In experiments on S (R-3), the volume is 24.10 Å³/atom (diffraction). When S [R-3] is calculated with PET-OMAD-S+D3(BJ) (machine-learned potential), the V/N is 20.0 Å³ per atom. In the lab, unstrained Bi3Se4 (R-3m) shows a volume of 29.67 Å³/atom (diffraction). When Bi3Se4 [No. 166] (-0.8% uniaxial strain along [1-100]) is calculated with GFN1-xTB (tight binding), the V/N is 25.9 Å³ per atom. In the lab, ZrN (Fm-3m) shows a volume of 11.99 Å³/atom (diffraction). We ran DFT-PBE on ZrN [No. 194] and found that its V/N is 12.1 Å³ per atom. When Ir3Fe [No. 221] is calculated with SevenNet-l3i5 (machine-learned potential), the V/N is 13.8 Å³ per atom. We ran DFT-PBEsol on Sn2Ge2SSe3 [R-3m] and found that its V/N is 23.1 Å³ per atom. We ran PET-MAD-S 1.6 (machine-learned potential) on Zn2Ta [No. 194] (+2% biaxial strain in the (0001) plane) and found that its V/N is 14.9 Å³ per atom. When Mo2WNbTa2 [No. 35] (+1% biaxial strain in the (100) plane) is calculated with SevenNet-l3i5 (machine-learned potential), the V/N is 17.1 Å³ per atom. When Nb3Ta3Ti2C4 [No. 156] (-1% uniaxial strain along [0001]) is calculated with optB88-vdW, the V/N is 13.8 Å³ per atom. We ran DFT-PBE on Sn5S4Se [No. 12] and found that its V/N is 25.6 Å³ per atom. We ran DFT (LDA) on AlBNAs [No. 156] and found that its V/N is 14.0 Å³ per atom. When Na2ZrMoO6 [R3] is calculated with PET-OMAD-S (machine-learned potential), the V/N is 12.1 Å³ per atom. Experiment gives WO2 (P21/c) a volume of 11.09 Å³/atom (diffraction). When rutile WO2 [P42/mnm] is calculated with vdW-DF-cx, the V/N is 11.1 Å³ per atom.